LiMgPdCd (space group F-43m) / PET-OMAD-S (machine-learned potential) / Voigt–Reuss–Hill shear modulus: 24.60 GPa / Young's modulus (Voigt–Reuss–Hill average): 66.23 GPa / elastic tensor component C11: 83.05 GPa / elastic tensor component C12: 66.23 GPa / elastic tensor component C44: 48.56 GPa / isotropic Poisson ratio (VRH): 0.346
wurtzite CdS (space group P63mc) / PET-OMAD-S (machine-learned potential) / Voigt–Reuss–Hill shear modulus: 16.61 GPa / Young's modulus (Voigt–Reuss–Hill average): 45.62 GPa / elastic tensor component C11: 83.31 GPa / elastic tensor component C12: 52.24 GPa / elastic tensor component C13: 44.03 GPa / elastic tensor component C33: 94.25 GPa; vs expt.: shear modulus 15 GPa, Young's modulus 45 GPa, C11 84.3 GPa (wurtzite), C12 50.4 GPa (wurtzite), C13 48 GPa (wurtzite, single crystal, isothermal, static bending and torsion), C33 93.8 GPa